Calculated properties

crystal  symmetry  system  method  remark  result  measured
TaTi2NiSi4  Pm  -  PET-OMat-S (machine-learned potential)  without LO-TO splitting  highest Γ-point phonon frequency 455 cm-1  -
MgZnO2  R-3m  uniaxially strained by -1% along [0001]  DFT-LDA  -  theoretical bandgap energy 2.95 eV  Mg0.5Zn0.5O (alloy): band gap = 4.5 eV (film, metastable solid solution)
CdCl2 (cadmium dichloride)  R-3m  +3% biaxial strain parallel to (0001)  revPBE+D3(BJ)  -  electron effective mass 0.37 m_0  -
Li2CuBi  Fm-3m  -  PET-OMat-S (machine-learned potential)  -  lowest Γ-point phonon frequency excluding acoustic modes (imaginary reported as negative) 16.02 cm-1  -
Al5InAs6  P31m  -  optB88-vdW  -  direction-averaged hole mass mh (harmonic mean) 0.254 m_0  -
CaSnO2  -  free-standing 2D crystal  DFT-LDA  -  electron affinity χ 2.21 eV  -
GeSiO4  P21/c  -  DFT (PBE)  -  a-axis length 5.170 Å; cell parameter along the b axis 4.371 Å; unit cell dimension c 5.170 Å; theoretical density 5.139 g/cm³; mean NN distance 1.796 Å; lattice angle β of the conventional cell 114.4 degrees  -
HfZr3O8  P-42m  -  GW (G₀W₀@PBE)  -  theoretical bandgap energy 5.70 eV  -
RbPbI2Br  P4/mmm  at 2 gigapascals  DFT (PBE)  -  a-axis length 6.193 Å; unit cell dimension c 5.777 Å; theoretical density 4.695 g/cm³; mean NN distance 3.241 Å; shortest center-to-vertex distance in the I coordination polyhedron 3.096 Å; longest center-to-vertex distance in the I coordination polyhedron 3.096 Å  -
WMoP3Sb  Cm  -  WC  doubtful: it includes the strain energy of another functional's geometry  formation enthalpy -0.32 eV atom⁻¹  -
cubic barium metastannate  -  -  AM05  -  Poisson's ratio (Hill) 0.208; aggregate compressional wave velocity VP 6.071 km s⁻¹; aggregate shear-wave velocity VS 3.684 km s⁻¹; elastic-constant Debye temperature TD 498.1 K  Poisson's ratio = 0.221 (polycrystal, 95% dense, ultrasonic pulse-echo), longitudinal speed of sound = 6373 m/s (ceramic, 95% dense, ultrasonic pulse-echo), transverse speed of sound = 3814 m/s (cubic, ceramic, ultrasonic pulse-echo), Debye temperature = 522 K (ceramic, from elastic constants, 95% dense, ultrasonic pulse-echo)
Bi2SeTe2  R3m  -  PBE+D3(BJ)  without LO-TO splitting  highest Γ-point phonon frequency 152 cm-1  Bi2SeTe2 (R-3m): highest zone-centre phonon = 154.7 cm⁻¹ (4 K, Raman scattering)